## ReW (space group Cmmm), +1% (100) biaxial strain
DFT (PBE) results
remark: without LO-TO splitting
highest phonon wavenumber at q = 0 (without LO–TO splitting): 192 1/cm

## In$_2$SrAs$_2$ (space group P6$_3$/mmc)
DFT (r2SCAN) results
remark: without LO-TO splitting
highest phonon wavenumber at q = 0 (without LO–TO splitting): 208 1/cm

## delafossite copper indium oxide (space group R$\bar{3}$m), +1.6% (11$\bar{2}$0) biaxial strain, out-of-plane dimension fixed
SevenNet-l3i5 (machine-learned potential) results
remark: without LO-TO splitting
highest phonon wavenumber at q = 0 (without LO–TO splitting): 579 1/cm
lab value: unstrained CuInO2 (3-layer polytype, R-3m): highest zone-centre phonon = 678 cm⁻¹ (powder, Raman)

## ordered AgAl$_{0.5}$Ga$_{0.5}$Se$_2$ (space group I$\bar{4}$)
DFT (PBEsol) results
remark: without LO-TO splitting
highest phonon wavenumber at q = 0 (without LO–TO splitting): 342 1/cm

## ordered Mg$_{0.5}$Zn$_{0.5}$ (space group Pm$\bar{3}$m), at 2.5 GPa
PET-MAD-S 1.6 (machine-learned potential) results
remark: without LO-TO splitting
highest phonon wavenumber at q = 0 (without LO–TO splitting): 241 1/cm

## TiSnSr$_2$O$_6$ (space group Fm$\bar{3}$m)
DFT (PBEsol) results
remark: without LO-TO splitting
highest phonon wavenumber at q = 0 (without LO–TO splitting): 823 1/cm

## ordered AlP$_{0.5}$As$_{0.5}$ (space group R3m), +2.4% (0001) biaxial strain, out-of-plane dimension fixed
DFT (PBE) results
remark: without LO-TO splitting
highest phonon wavenumber at q = 0 (without LO–TO splitting): 393 1/cm

## MoTi$_2$HfSi$_8$ (space group Pm)
PET-OMAD-S (machine-learned potential) results
remark: without LO-TO splitting
highest phonon wavenumber at q = 0 (without LO–TO splitting): 444 1/cm